{"compound": "IrO3F", "space_group": "P-1", "method": "r2SCAN+rVV10", "largest atomic moment [μB]": 0.55, "magnetisation [T]": 0.00, "size of the spin polarisation at Fermi level [%]": 0.00, "lead of parallel spins over the best other order [meV per magnetic atom]": -5}
{"compound": "BaNi2HfO6", "space_group": "Pm", "method": "r2SCAN+U", "remark": "the magnetic order is undecided", "largest atomic moment [μB]": 1.44, "magnetisation [T]": 0.00, "size of the spin polarisation at Fermi level [%]": 0.00, "lead of parallel spins over the best other order [meV per magnetic atom]": -2}
{"compound": "K2CuMn2HS4", "space_group": "C2/m", "method": "r2SCAN", "largest atomic moment [μB]": 3.98, "magnetisation [T]": 0.00, "lead of parallel spins over the best other order [meV per magnetic atom]": -251.1}
{"compound": "MnFe4In5O15", "space_group": "Cmcm", "method": "r2SCAN+U", "remark": "the magnetic order is undecided", "largest atomic moment [μB]": 3.85, "magnetisation [T]": 0.16, "lead of parallel spins over the best other order [meV per magnetic atom]": -183}
{"compound": "CuVF4", "space_group": "P21", "method": "r2SCAN+U", "largest atomic moment [μB]": 1.70, "magnetisation [T]": 0.30, "lead of parallel spins over the best other order [meV per magnetic atom]": 11}
{"compound": "CoGe2S4", "space_group": "C2", "method": "r2SCAN", "largest atomic moment [μB]": 2.25, "magnetisation [T]": 0.00, "lead of parallel spins over the best other order [meV per magnetic atom]": -24}
{"compound": "La3O4", "space_group": "C2/m", "method": "r2SCAN", "largest atomic moment [μB]": 0.26, "magnetisation [T]": 0.00, "lead of parallel spins over the best other order [meV per magnetic atom]": -1.2}
{"compound": "Ni2MnF6", "space_group": "P42/mnm", "method": "r2SCAN+U", "largest atomic moment [μB]": 4.24, "magnetisation [T]": 0.00, "lead of parallel spins over the best other order [meV per magnetic atom]": -26}
{"compound": "VNiSi2", "space_group": "Immm", "method": "r2SCAN", "largest atomic moment [μB]": 1.19, "magnetisation [T]": 0.00, "size of the spin polarisation at Fermi level [%]": 0.00, "lead of parallel spins over the best other order [meV per magnetic atom]": -15}
{"compound": "Fe2Co12P7", "space_group": "P-6", "method": "r2SCAN", "largest atomic moment [μB]": 3.23, "magnetisation [T]": 0.27, "size of the spin polarisation at Fermi level [%]": 23, "lead of parallel spins over the best other order [meV per magnetic atom]": -44}
{"compound": "FeTiAsSe2", "space_group": "Pm", "method": "r2SCAN+rVV10", "largest atomic moment [μB]": 2.49, "magnetisation [T]": 0.00, "size of the spin polarisation at Fermi level [%]": 0.00, "lead of parallel spins over the best other order [meV per magnetic atom]": -40}
{"compound": "O'3-NaNiO2", "space_group": "C2/m", "method": "r2SCAN", "remark": "the magnetic order is undecided", "largest atomic moment [μB]": 0.83, "magnetisation [T]": 0.30, "lead of parallel spins over the best other order [meV per magnetic atom]": 0.0, "observed": "ordered moment = 1 μB (monoclinic Jahn-Teller distorted layered structure, powder, for Ni, neutron diffraction)"}